{"compound": "FeCo₂Ge₂", "space_group": "Pmma, #51", "system": "Rh dopant on a Co site (11-fold site), 1 in every 12 substituted", "method": "DFT (r2SCAN)", "substitution energy E_sub [eV]": -0.47}
{"compound": "Ti3Nb3GeSi2", "space_group": "P-62m", "method": "HISS+SOC", "calculated energy gap [eV]": 0.00}
{"compound": "manganese(II) nitride (Mn₃N₂)", "system": "thin (101)-oriented layer, ~11 Å thick, outermost Mn replaced by Cd", "method": "HSE03", "max. atomic spin moment ms [μB]": 3.250}
{"compound": "Mg₂Fe₃Sn", "space_group": "R3̄m, #166", "method": "DFT-PBEsol", "a-axis length [angstrom]": 5.016, "lattice parameter c [angstrom]": 12.75}
{"compound": "Au₄GeP₁₀", "space_group": "R3m, #160", "system": "neutral P on the Au site (4-fold site), 30-site supercell", "method": "LAK", "density of electronic states g(E) within roughly 0.4 eV on either side of the Fermi level [states/eV per atom]": 0.211}
{"compound": "Zr₂AlN(112̄0) surface", "space_group": "R3̄m, #166", "system": "t_film = 4.8 Å", "method": "hybrid DFT (HSE06)", "density of electronic states g(E) within roughly 0.2 eV on either side of the Fermi level [states/eV per atom]": 0.328}
{"compound": "Sn₃Ge₇Si₂", "space_group": "P3m1, #156", "system": "neutral Ge on the Sn site (next to 1 Ge and 3 Sn), 36-site supercell", "method": "DFT (r2SCAN)", "remark": "doubtful", "density of electronic states g(E) within roughly 0.4 eV on either side of the Fermi level [states/eV per atom]": 0.113}
{"compound": "Cs₂PtP₂", "space_group": "Cmcm, #63", "method": "DD-RSH-CAM", "calculated largest gap near EF [eV]": 2.244, "calculated E_gap (HOMO-LUMO) [eV]": 2.244}
{"compound": "VCr₅W₂", "space_group": "C2, #5", "method": "DFT (r2SCAN)", "remark": "doubtful: the reference from which the result counts may be unsound", "E_f [eV atom⁻¹]": 0.19}
{"compound": "thallium bromide (TlBr)", "space_group": "P6₃/mmc, #194", "system": "(112̄0) face, t_film = 11.2 Å", "method": "DFT (r2SCAN)", "calculated lowest direct band-gap energy E_dir [eV]": 2.562, "lab value": "bulk TlBr (Pm-3m): smallest direct gap 3.05 eV (optical)"}
{"compound": "K3WS4", "space_group": "I-43m", "system": "neutral K vacancy, 32-atom cell", "method": "optB88-vdW", "density of electronic states g(E) within roughly 0.4 eV on either side of the Fermi level [states/eV per atom]": 0.495}
{"compound": "ScRu2Bi", "system": "(110) film, about 9 Å thick, with Cu for the outermost Ru", "method": "DFT (r2SCAN)", "work function φ [eV]": 4.05}